DFT results

Task: estimate the PBEsol result for Li in Im-3m.
Answer: average volume per atom 20 Å³ per atom
When it is measured, the volume is 21.61 Å³/atom (293 K, diffraction).

Q: What does SevenNet-l3i5 (machine-learned potential) give for zircon-type CeO₄Si?
A: The average volume per atom is 13 Å³ per atom.
When it is measured, the volume is 12.49 Å³/atom (diffraction).

Task: estimate the EAM (force field) result for orthorhombic AlCo₂Pt in Pmmm.
Answer: average volume per atom 13 Å³ per atom

Q: What does MACE-MPA-0 (machine-learned potential) give for Al8As3PSb4 in R3m?
A: The average volume per atom is 26 Å³ per atom.